Task: estimate the r2SCAN+rVV10 result for tetragonal BaCo2Sn2 (No. 139).
Answer: atomic volume 23.2 Å³/atom

When Li2O (Fm-3m) is measured, the volume is 8.18 Å³/atom (diffraction).
Task: estimate the r²SCAN result for anticotunnite lithia.
Answer: atomic volume 7.6 Å³/atom

Q: What does r²SCAN give for VWO5 (Amm2)?
A: The atomic volume is 12.5 Å³/atom.

Q: What does SevenNet-l3i5 (machine-learned potential) give for monoclinic ordered Mo0.375W0.625 (No. 5)?
A: The atomic volume is 16.1 Å³/atom.

Task: estimate the rVV10 result for rhombohedral elemental fluorine (No. 166) (under 1.5 GPa).
Answer: atomic volume 12.2 Å³/atom

Q: What does optB88-vdW give for rhombohedral Hf2TaC2 (No. 166)?
A: The atomic volume is 14.1 Å³/atom.

Q: What does PET-OMAD-S (machine-learned potential) give for monoclinic Nb4VCrC2N4 (No. 8) ((100) biaxial strain, ε = -1.5%)?
A: The atomic volume is 9.9 Å³/atom.

Task: estimate the GGA-PBEsol result for NbRuMo2 (F-43m).
Answer: atomic volume 15.4 Å³/atom

Task: estimate the r²SCAN result for rhombohedral CdAlSbSe (No. 160) ((0001) biaxial strain, ε = -1%).
Answer: atomic volume 28.6 Å³/atom

As measured, unstrained TiCo3 (Pm-3m) has a volume of 11.80 Å³/atom (diffraction).
Task: estimate the GGA-PBEsol result for L12 TiCo3 (No. 221) ((111) biaxial strain, ε = -2.4%).
Answer: atomic volume 10.7 Å³/atom

Task: estimate the GGA-PBEsol result for tetragonal Mg4LaSi3 (No. 123).
Answer: atomic volume 21.0 Å³/atom

Task: estimate the HSE12s result for tetragonal Heusler FeRh2Sb.
Answer: atomic volume 15.0 Å³/atom

Q: What does LDA give for tetragonal ordered W1.5Mo1.5Pt (No. 115)?
A: The atomic volume is 15.0 Å³/atom.

Task: estimate the r²SCAN result for tetragonal LaNiGe3 (No. 107).
Answer: atomic volume 18.8 Å³/atom

Task: estimate the LDA result for rhombohedral SrMg2TeO6 (No. 148) (under 7.5 GPa).
Answer: atomic volume 11.8 Å³/atom

Task: estimate the BLYP result for hexagonal tripotassium phosphide (No. 194).
Answer: atomic volume 37.7 Å³/atom

Q: What does PBEsol0 give for Sr4AsP (Cmcm)?
A: The atomic volume is 31.0 Å³/atom.

Q: What does LDA give for monoclinic ordered MoS0.5SeTe0.5 (No. 6)?
A: The atomic volume is 19.9 Å³/atom.

Q: What does r2SCAN+rVV10 give for cubic CaYCuZn (No. 216)?
A: The atomic volume is 21.9 Å³/atom.

Task: estimate the HSE result for tetragonal V2Tl (No. 139).
Answer: atomic volume 16.1 Å³/atom

Q: What does r2SCAN+rVV10 give for hexagonal TiIrGe (No. 187)?
A: The atomic volume is 14.8 Å³/atom.

Q: What does r2SCAN+D3(BJ) give for LiNaMoO4 (I-4)?
A: The atomic volume is 15.6 Å³/atom.

Q: What does r2SCAN+D3(BJ)-ATM give for tetragonal ordered Ba0.5Sr0.5ZrO3 (No. 121)?
A: The atomic volume is 14.3 Å³/atom.

Task: estimate the PET-OMat-S (machine-learned potential) result for MgIn8 (I4/mmm).
Answer: atomic volume 26.6 Å³/atom